First-principles data

Formula  Symmetry  System  Theory  Calculated band gap [eV]  lab value
hexagonal ZnTe(10-10)  No. 186  11.1 Å film  HSE06@PBE  2.56  ZnTe (P63mc): band gap 2.3 eV (nanostructure, micro-photoluminescence of single nanowires at room temperature)
In2Ga2AlPAs4  No. 8  -  r²SCANh  1.35  -
TaSnS3Se  No. 6  freestanding sheet, 1 layer  r²SCAN+D3(BJ)  0.00  -
ZnF2  -  thin (001)-oriented layer, about 8 Å thick, with Mg for the outermost Zn  HSE06@PBE  6.63  -
Pb3SnO4  Pm  sheet, 2 layers  vdW-DF-C09  1.59  -
GaAl3Sb4(11-20)  No. 160  6.5 Å film  DFT (PBEsol)  0.00  -
Ta3Nb2(001)  No. 12  5.1 Å film  DFT (PBE)  0.00  -
wurtzite InP(10-10)  -  14.5 Å film  HSE03  1.40  InP (P63mc): band gap 1.42 eV (nanostructure, 300 K, photoluminescence)
CsCl-type SrCd  -  -  SCAN  0.00  -
MgZnHgTe3  Imm2  (100) surface, 6.7 Å film  DFT (PBEsol)  1.28  -
CaBi2(001)  No. 63  9.0 Å film  DFT (PBE)  0.00  bulk CaBi2 (Cmcm): band gap 0 eV (a metal, no gap)
cubic SrF2(110)  -  4.1 Å film  DFT (r2SCAN)  6.63  -
Zn3SO2  No. 36  -  PBE0@PBE  3.39  -
ZnCd3TeSe2S  No. 8  -  HSE06@PBE  1.35  -
CdHgTe2  R3m  (11-20) surface, 9.2 Å film  hybrid DFT (HSE06)  1.65  -
hcp Pb(0001)  No. 194  8.8 Å film  DFT (PBE)  0.00  bulk Pb (Fm-3m): band gap 0 eV (a metal, no gap)